{"formula": "hexagonal Ti5Ga4", "sg": "P63/mcm, #193", "expt.": "volume = 16.21 Å³/atom (diffraction)", "xc": "DFT-PBEsol", "V/N [Å³ per atom]": 16}
{"formula": "hexagonal SrAu5", "sg": "P6/mmm, #191", "expt.": "volume = 21.10 Å³/atom (diffraction)", "xc": "r2SCAN+D3(BJ)", "V/N [Å³ per atom]": 21}
{"formula": "tetragonal La2NiSiTe6", "sg": "P4/mmm, #123", "xc": "WC", "V/N [Å³ per atom]": 28}
{"formula": "tetragonal LiAlH4", "sg": "I41/a, #88", "expt.": "LiAlH4 (P21/c): volume = 11.47 Å³/atom (diffraction)", "xc": "DFT-r2SCAN", "V/N [Å³ per atom]": 9}
{"formula": "trigonal Cd5ZnO6", "sg": "P-3m1, #164", "case": "(0001) biaxial strain, ε = +3%", "xc": "DFT-PBEsol", "V/N [Å³ per atom]": 13}
{"formula": "rhombohedral FePdNi2", "sg": "R3m, #160", "xc": "DFT-r2SCAN", "V/N [Å³ per atom]": 12}
{"formula": "trigonal Mo2ReS6", "sg": "P3m1, #156", "case": "under 1.5 GPa", "xc": "PBE+D3(BJ)", "V/N [Å³ per atom]": 17}
{"formula": "ZrMoMnOs", "sg": "I-4m2", "xc": "PET-OMat-S (machine-learned potential)", "V/N [Å³ per atom]": 16}